DFT results

Compound; Symmetry; Case; Theory; Mean atomic volume [Å3/atom]; experimental value
Mg2FeIr4Ge3; P-4m2; -; DFT-r2SCAN; 16.8; -
Au7 Ga2 In2; No. 12; -1% (001) biaxial strain; DFT-PBEsol; 19.3; -
AuIn3P2Te2; P-4m2; -; DFT (LDA); 28.4; -
Ba2 S1 Se3 Zn2; No. 1; -; PET-OMat-S+D3(BJ) (machine-learned potential); 34.0; -
Al2 C6 Cl10 N2 S4; No. 2; 1.5 GPa; HSE06+D3(BJ); 19.8; Al2 C6 Cl10 N2 S4 (P-1) at ambient pressure: volume = 22.63 Å³/atom (293 K, diffraction)
Ag1 Au2 In1; No. 139; -; SevenNet-l3i5 (machine-learned potential); 19.0; -
Cd3 Hg5 S7 Se1; No. 156; -; PET-OMat-S (machine-learned potential); 27.1; -
FeIr4Zn2Sn; P4/mmm; -; DFT-PBEsol; 14.2; -
Ag3 Cu3 In2; No. 166; -1.5% (10-10) biaxial strain; DFT-PBEsol; 15.7; -
I3 In1 Pb1; No. 63; -; MACE-MPA-0 (machine-learned potential); 43.3; -
In3 Mg2; No. 166; -4.5% (11-20) biaxial strain; SevenNet-0 (machine-learned potential); 24.5; -
Al3 B2 N1 P4; No. 160; -; DFT-HSE06; 14.6; -
Cu1 F3 Tl1; No. 221; -; TM; 13.6; -
Cr1 Ti8; No. 139; -; PET-OMat-S (machine-learned potential); 16.6; -
LuZnPTe; R-3m; -; rev-vdW-DF2; 24.2; -
CoFe7B4; Amm2; at 3 GPa; DFT-PBEsol; 8.5; -
Pu2C3-type yttrium sesquicarbide; -; -; DFT-r2SCAN; 14.0; -
Ge2 U1 Zn2; No. 139; -; SevenNet-0 (machine-learned potential); 18.6; -
MgCu2HfTe4; I-42m; -; DFT-HSE06; 30.2; -
In1 Mg2 Y3; No. 65; -; DFT-PBEsol; 26.1; -
Ir1 Ni3 Si4 Zr2; No. 115; -0.5% (001) biaxial strain; DFT-PBEsol; 13.8; -
HP1-silicon disulfide; -; -2.4% [001] uniaxial strain; MACE-MPA-0+D3(BJ) (machine-learned potential); 23.0; unstrained SiS2 (I-42d): volume = 21.34 Å³/atom (diffraction)
Au2 Co1 Ga1 Sc4; No. 166; -; PET-OMat-S (machine-learned potential); 18.6; -
Al3 Co1 Si2 Y3; No. 189; -; rVV10; 19.0; -